Calculated properties

According to r²SCAN, Ba₃Pt₂ (P3̄m1, #164) has a volume of 33.7 Å³/atom. According to r²SCAN, HT-clinoenstatite MgSiO₃ has a volume of 10.8 Å³/atom. In the lab, MgSiO3 (Pbca) shows a volume of 10.43 Å³/atom (diffraction). At the r²SCAN level, Ni₂Pd₂Pt₅ (C2/m, #12) shows a volume of 14.4 Å³/atom. According to r2SCAN+rVV10, BaSrZn₂Bi₄ (I4mm, #107) has a volume of 30.4 Å³/atom. According to r²SCAN, HfTiSi (P6̄2m, #189) has a volume of 17.1 Å³/atom. At the r2SCAN+rVV10 level, InAlSb2 (R3m) shows a volume of 31.8 Å³/atom. At the r²SCAN level, Ag5(AsO4)Se (P4/nmm) shows a volume of 16.3 Å³/atom. According to r²SCAN, IrCuZnGa (I4̄m2, #119) has a volume of 13.3 Å³/atom. According to r²SCAN, RhRuNbO₆ (P3̄1c, #163) has a volume of 10.7 Å³/atom. At the r²SCAN level, Sc2Co3Ru (P63/mmc) shows a volume of 14.3 Å³/atom. At the r²SCAN level, Nb₂FeB₂ (Cmmm, #65) shows a volume of 11.5 Å³/atom. According to r²SCAN, CaYRu2Si4 (Pm) has a volume of 17.8 Å³/atom.